Calculated properties

At the r²SCAN level, monoclinic Mg2Pd3As (No. 12) shows a volume per atom of 15.6 Å^3/atom. At the mBEEF level, tetragonal Mg2PdSi2 (No. 127) shows a ΔH_f of -0.36 eV per atom. According to mTASK, tetragonal oxygen (O) (No. 136) has a maximum spin magnetic moment on a single atom of 0.849 μB. At the WC level, rhombohedral indium(III) sulfide (In2S3) (No. 167) (remark: without LO-TO splitting) shows a highest Γ-point phonon frequency of 338 cm^-1. In experiments on In2S3 (beta, I41/amd), the highest zone-centre phonon is 368 cm⁻¹ (300 K, Raman). At the r²SCAN level, cubic aluminum monoselenide (AlSe) (No. 225) (remark: doubtful: it includes the strain energy of another functional's geometry) shows a ΔE (vs. R3m phase) of 403.5 meV/atom. At the DD-PBE0 level, rhombohedral NaGaIn2Cl6 (No. 148) shows a calculated VBM–CBM gap of 4.13 eV. According to PBEsol, tetragonal Cs2MgI2Cl2 (No. 139) has a volume per atom of 35.8 Å^3/atom. According to PBEsol, tetragonal Ba2VO4 (No. 139) has a net magnetization of 0.11 μB per atom.